Calculated properties

VFeIrNi (No. 47), under biaxial strain of +1% in the (001) plane / MACE-MPA-0 (machine-learned potential) / atomic volume: 12.6 Å3/atom
B2 CoGa (No. 221), +2.4% uniaxial strain parallel to [001] / r2SCAN meta-GGA / atomic volume: 11.6 Å3/atom [observed: unstrained CoGa (Pm-3m): volume 11.98 Å³/atom (diffraction)]
thortveitite-type Sc2Ge2O7 (C2/m) / LAK / atomic volume: 12.8 Å3/atom
LiScPb₂O₆ (No. 146) / N12-SX / atomic volume: 12.5 Å3/atom